Simulation summary

When Sr2ZrTiO6 [Amm2] (started as Amm2) is calculated with DFT (r2SCAN), the bulk modulus is 143 GPa.

In experiments on unstrained Mg3Sb2 (trigonal CaAl2Si2-type, P-3m1), the bulk modulus is 38 GPa (300 K, equation of state fit to powder XRD). When Mg3Sb2 [P-3m1] (on the lattice of Mg3Bi2) is calculated with BLYP+D3(BJ), the bulk modulus is 34 GPa.

We ran PBE+D4 on Li3Cd [Fm-3m, cubic] and found that its bulk modulus is 23 GPa.

In experiments on ZnO (Fm-3m), the bulk modulus is 194 GPa (powder, 300 K, high-pressure X-ray diffraction). When rocksalt zinc(II) oxide [Fm-3m, cubic] is calculated with LAK, the bulk modulus is 190 GPa.

We ran MACE-MPA-0 (machine-learned potential) on Pt3RhAl4 [R3, rhombohedral] and found that its bulk modulus is 185 GPa.

We ran DFT (PBE) on Li2CdSnGa2 [R3m, rhombohedral] and found that its bulk modulus is 35 GPa.

We ran MACE-MPA-0 (machine-learned potential) on CaPbC2O6 [R-3, rhombohedral] and found that its bulk modulus is 65 GPa.

We ran MACE-MPA-0 (machine-learned potential) on MnCo4Ni3 [P-4m2] and found that its bulk modulus is 178 GPa.